| Crystal | Space group | Case | expt. | Method | Result |
|---|---|---|---|---|---|
| t-HfO$_{2}$(100) surface | - | 5.4 Å thick | - | DFT (r2SCAN) | VBM depth below vacuum 4.94 eV |
| Au$_{3}$RbSe$_{2}$ | P-3m1 | - | a = 6.112, c = 5.224 Å (diffraction) | DFT-PBE | cell length a 6.284 Å; c-axis length 5.634 Å |
| C$_{5}$HfTa$_{4}$ | C2/m | - | - | DFT-PBE | DOS near E$_{F}$ (about ±0.2 eV) 0.263 states/eV per atom |
| monoclinic LaO$_{4}$Ta | - | - | - | HSE03 | calculated widest gap in the density of states around E$_{F}$ 4.692 eV; calculated HOMO-LUMO energy gap ΔE$_{HL}$ 4.692 eV |